* RbFeMo₂O₈ (rubidium iron molybdate) (#164): revPBE frequency of the highest optical mode at Γ with LO–TO splitting 922 1/cm
* rock-salt ytterbium monoselenide (#225): r2SCAN+rVV10 C33 160 GPa, C44 32.8 GPa, C66 32.8 GPa
* Zn₂P₂S₆ (zinc phosphorus trisulfide) (#12): HSEsol ΔH_f -0.53 eV per atom
* monoclinic nickel diphosphide (#15): revTPSS theoretical electronic band gap 0.10 eV [observed: optical gap = 0.73 eV (300 K, direct)]
* LiN₃ (lithium azide) (#12): vdW-DF-cx C33 142 GPa, C44 2.3 GPa, C66 22.1 GPa
* SnGeS₃ (#14): BEEF-vdW lattice constant a 7.743 Å, length of lattice vector b 10.966 Å, length of lattice vector c 6.957 Å, crystallographic angle β 105.64 ° [observed: b = 10.22, c = 6.873 Å (on the paper's own axes)]
* Al₃Pt₂ (#164): r2SCAN+rVV10 average volume per atom 15.8 Å3/atom
* baghdadite (ZrCa₃Si₂O₉): DFT (r2SCAN) theoretical electronic band gap 5.22 eV
* tetragonal terbium phosphate: PBE0, Reuss's bound, as under hydrostatic pressure compression modulus 142 GPa
* AlN (F-43m): optB88-vdW lattice constant a 4.395 Å [observed: a = 4.38 Å (zincblende, 298 K)]
* orthorhombic strontium plumbate (#62), geometry: r2SCAN: r2SCAN with independent particles and HSE06's gap, where absorption reaches 1 per μm theoretical optical energy gap 1.85 eV [observed: band gap = 1.76 eV (optical)]
* orthorhombic strontium hafnate (#62): optB86b-vdW lattice constant a 5.804 Å, length of lattice vector b 8.170 Å, length of lattice vector c 5.770 Å [observed: a = 4.069 Å (perovskite, on the paper's own axes)]